Computed values

When orthorhombic Ta₃NbSi₄ [Pmm2, orthorhombic] is calculated with DFT-LDA, the density of states within about 0.2 eV of the Fermi level is 0.356 states/eV per atom.
We ran DFT-LDA on cubic TiCo [Pm3̄m, cubic] (lattice parameters set to CoGa values) and found that its density of states within about 0.2 eV of the Fermi level is 1.159 states/eV per atom, its mean Fermi velocity is 3.698 10⁵ m/s and its largest spin moment on one atom is 0.000 μB.
We ran GGA-PBEsol on Hf3Cr2N5 [R-3m] and found that its density of states within about 0.2 eV of the Fermi level is 0.262 states/eV per atom, its spin polarisation near the Fermi level is -31.68 % and its largest spin moment on one atom is 1.946 μB.
When rock-salt YSb [Fm-3m] (at 1.5 GPa) is calculated with r²SCAN, the density of states within about 0.2 eV of the Fermi level is 0.113 states/eV per atom.
When trigonal Cu₃Li₃PAs [P3m1, trigonal] is calculated with r2SCAN+rVV10, the density of states within about 0.2 eV of the Fermi level is 0.053 states/eV per atom.
When cubic Mo₃Ta [Pm3̄n, cubic] is calculated with PW91, the density of states within about 0.2 eV of the Fermi level is 0.900 states/eV per atom.
When PtFe3 [P4/mmm] is calculated with PW91, the density of states within about 0.2 eV of the Fermi level is 0.995 states/eV per atom, the mean Fermi velocity is 2.510 10⁵ m/s, the spin polarisation near the Fermi level is -53.19 % and the largest spin moment on one atom is 2.727 μB. As measured, PtFe3 (Pm-3m) has an ordered moment of 2.7 μB (for Fe).
When PbSiGe2 [R3m] (+1.6% uniaxial strain along [0001]) is calculated with LAK, the density of states within about 0.2 eV of the Fermi level is 0.125 states/eV per atom.
We ran GGA-PBEsol on Pt2GeSi [P21/m] and found that its density of states within about 0.2 eV of the Fermi level is 0.250 states/eV per atom.
When monoclinic Ni₄Si₃Ge [Pm, monoclinic] (-0.75% (010) biaxial strain) is calculated with GGA-PBEsol, the density of states within about 0.2 eV of the Fermi level is 0.285 states/eV per atom.
We ran GGA-PBEsol on tetragonal Ni₃PtGe₂Si₂ [P4mm, tetragonal] (-3% biaxial strain in (001), no Poisson relaxation) and found that its density of states within about 0.2 eV of the Fermi level is 0.314 states/eV per atom.
We ran DFT-LDA on monoclinic Pd₃PtGe₂Si₂ [Pm, monoclinic] and found that its density of states within about 0.2 eV of the Fermi level is 0.250 states/eV per atom.
We ran GGA-PBEsol on cubic FePd [Pm3̄m, cubic] (remark: not the ground state) and found that its density of states within about 0.2 eV of the Fermi level is 1.424 states/eV per atom, its mean Fermi velocity is 2.852 10⁵ m/s, its spin polarisation near the Fermi level is -84.23 % and its largest spin moment on one atom is 2.975 μB. Measurements on FePd (CuAu (L1_0) type, ordered, P4/mmm) find an ordered moment of 2.9 μB (for Fe, extrapolated to 0 K, neutron diffraction and magnetization).
We ran r²SCAN on hexagonal PbNi₄CaSi₂ [P6̄m2, hexagonal] and found that its density of states within about 0.2 eV of the Fermi level is 0.632 states/eV per atom.
When Co [Fm-3m] is calculated with GGA-PBE, the density of states within about 0.2 eV of the Fermi level is 1.178 states/eV per atom, the mean Fermi velocity is 3.730 10⁵ m/s, the spin polarisation near the Fermi level is -73.53 % and the largest spin moment on one atom is 1.738 μB. Experimentally, Co (cubic close-packed (fcc), nanocrystalline, Fm-3m) has an ordered moment of 1.8 μB (film, 21.6 nm, for Co, 300 K, SQUID magnetometry).
When tetragonal AgMo [P4/nmm, tetragonal] (lattice parameters set to ZrAg values) is calculated with GGA-PBE, the density of states within about 0.2 eV of the Fermi level is 0.958 states/eV per atom, the mean Fermi velocity is 3.612 10⁵ m/s, the Drude plasma energy (mean over directions) is 4.652 eV, the Drude plasma energy (in the basal plane) is 4.855 eV, the Drude plasma energy (along c) is 4.217 eV and the resistivity times mean free path, ρλ (mean over directions) is 10.58 10⁻¹⁶ Ω m².